How well do first-principles methods describe EuAgSb (P63/mmc)?

Debye temperature
- experiment: 218 K (hexagonal, Ag site fully occupied, ceramic, from elastic constants, ultrasonic sound velocities)
- calculated, r²SCAN+rVV10: 224 K

Volume
- experiment: 27.03 Å³/atom (diffraction)
- calculated, r²SCAN+rVV10: 26.36 Å³/atom
- calculated, DFT-r2SCAN: 27.08 Å³/atom

Young's modulus
- experiment: 75.5 GPa (hexagonal, Ag site fully occupied, ceramic, ultrasonic sound velocities)
- calculated, r²SCAN+rVV10: 81.3 GPa
- calculated, DFT-r2SCAN: 76 GPa

Longitudinal speed of sound
- experiment: 3.43 km/s (hexagonal, Ag site fully occupied, ceramic, ultrasonic pulse receiver)
- calculated, r²SCAN+rVV10: 3.46 km/s

Bulk modulus
- experiment: 48.9 GPa (hexagonal, Ag site fully occupied, ceramic, ultrasonic sound velocities)
- calculated, r²SCAN+rVV10: 52.2 GPa
- calculated, DFT-r2SCAN: 49 GPa